When hexagonal La₂Ru₆SiGe₃ [P6̄m2] (biaxially strained by -3.6% in the (0001) plane) is calculated with DFT-PBEsol, the near-Fermi-level density of states (DOS, window half-width ≈ 0.4 eV) is 0.925 states/eV per atom and the avg. in-plane stress (+ = tension) is -10.48 GPa. When tetragonal MgZnO₂ [P4̄m2] (biaxially strained by +1% in the (001) plane) is calculated with PET-MAD-S 1.6 (machine-learned potential), the frequency of the lowest Γ-point optical mode (negative values denote imaginary frequencies) is 193.8 cm⁻¹. We ran DFT (LDA) on a sheet of GeSc2Se2Te2 (remark: doubtful) and found that its IP is 5.29 eV. When unstrained PtS (P42/mmc) is measured, the volume is 18.36 Å³/atom (diffraction). We ran GFN1-xTB (tight binding) on cooperite (PtS) (biaxially strained by +1.5% in the (001) plane) (remark: doubtful: it relaxed to a cell whose proportions differ from the given one's by over 8%) and found that its mean atomic volume is 18.9 Å³/atom. When rhombohedral CdHgSeTe [R3m] is calculated with DFT-PBEsol, the mean atomic volume is 31.4 Å³/atom. We ran DFT-PBE on CaTa2O6 [P42/mnm] (remark: doubtful) and found that its conduction-band effective mass is 2.08 mₑ. We ran PBE+U on CoZnO2 [R-3m] (started as R-3m) (remark: not the ground state) and found that its theoretical band gap is 1.03 eV. We ran DFT-PBEsol on rhombohedral Sb₂FeGaO₆ [R3] (biaxially strained by -3% in the (0001) plane) and found that its largest local spin magnetic moment μ_spin is 3.901 μ_B and its avg. in-plane stress (+ = tension) is -9.337 GPa. When orthorhombic Mg₃PAs [Pmm2] is calculated with PBE+D3, the theoretical minimum direct energy gap is 1.222 eV. As measured, Fe0.5Ni0.5 (alloy, Fm-3m) has an ordered moment of 2.54 μB (single crystal, for Fe, 300 K, disordered, neutron scattering). When cubic FeNi [Pm3̄m] is calculated with revTPSS, the near-Fermi-level density of states (DOS, window half-width ≈ 0.2 eV) is 1.397 states/eV per atom, the electron spin polarization in an energy window around E_F is -78.80 % and the largest local spin magnetic moment μ_spin is 2.785 μ_B. We ran EAM (force field) on tetragonal Ti₂CoCu [P4/mmm] (biaxially strained by -0.5% in the (100) plane) and found that its mean atomic volume is 14.4 Å³/atom. When cubic AgSn [Pm3̄m] (keeping the AgPb lattice) is calculated with DFT-PBE (remark: without LO-TO splitting), the top zone-centre optical mode is 55 cm⁻¹. When a 2D slab of VSnS₄ (under an in-plane biaxial strain of +1.5%) is calculated with PET-OMat-S (machine-learned potential), the energy relative to the unstrained structure is 4.126 meV/atom and the mean in-plane 2D stress (positive = tensile) is 1.170 N/m. We ran HSE06@PBE on hexagonal WSeTe [P6₃mc] (biaxially strained by -0.75% in the (0001) plane) and found that its theoretical minimum direct energy gap is 1.902 eV. Measurements on unstrained GdAgS2 (P21) find a volume of 22.65 Å³/atom (diffraction). We ran MACE-MPA-0 (machine-learned potential) on rhombohedral GdAgS₂ [R3m] (biaxially strained by -1.2% in the (0001) plane) and found that its mean atomic volume is 26.4 Å³/atom. When orthorhombic Mg₄CaO₅ [Immm] is calculated with DFT (LDA), the D_calc is 3.643 g cm⁻³, the mean nearest-neighbor separation is 2.086 Å, the length of lattice vector a is 3.008 Å, the lattice constant b is 4.343 Å, the lattice constant c is 15.16 Å and the average Ca-site bond length (6 nearest neighbors) is 2.231 Å. We ran LDA (VWN) on trigonal HfTi₂TaN₄ [P3m1] and found that its near-Fermi-level density of states (DOS, window half-width ≈ 0.4 eV) is 0.385 states/eV per atom. We ran DFT-PBE on spinel ZnAl₂Se₄ and found that its frequency of the lowest Γ-point optical mode (negative values denote imaginary frequencies) is 88.06 cm⁻¹. When trigonal AlBNP [P3m1] (keeping the GaBNP lattice) is calculated with PBE+D3(BJ), the mean nearest-neighbor separation is 1.905 Å and the average distance from the Al site to its first coordination shell is 2.090 Å. When orthorhombic HfTi₃Si₄ [Pmmm] (uniaxial [001] strain of -1.5%) is calculated with DFT-PBEsol, the near-Fermi-level density of states (DOS, window half-width ≈ 0.2 eV) is 0.532 states/eV per atom, the energy relative to the unstrained structure is 1.882 meV/atom and the uniaxial tensile stress (negative in compression) is -2.659 GPa. When ZnSnAs2 (I-42d) is measured, the volume is 25.04 Å³/atom (diffraction). We ran DFT (LDA) on ZnSnAs2 [R3m] and found that its mean atomic volume is 24.8 Å³/atom. In experiments on unstrained TiFeO3 (ilmenite, R-3), the density is 4.7 g/cm³ (specific gravity). We ran DFT-PBEsol on perovskite TiFeO3 [Pnma] (+2% biaxial strain in the (100) plane) (remark: not the ground state) and found that its length of lattice vector a is 5.101 Å, its lattice constant b is 7.551 Å, its lattice constant c is 5.200 Å, its D_calc is 5.031 g cm⁻³, its mean nearest-neighbor separation is 1.972 Å and its shortest O–X distance (X in the first shell) is 1.946 Å. When rhombohedral ZnSiPAs [R3m] is calculated with DFT-r2SCAN, the DOS(E_F) is 0.208 states/eV per atom and the mean Fermi velocity ⟨v_F⟩ is 4.415 10⁵ m/s. We ran DFT-PBEsol on orthorhombic W₂CrMoO₁₂ [Imm2] (pressurized to 4 GPa) (remark: doubtful: the gap is so narrow that the bands may be inverted) and found that its directionally averaged hole effective mass (harmonic mean) is 0.661 mₑ.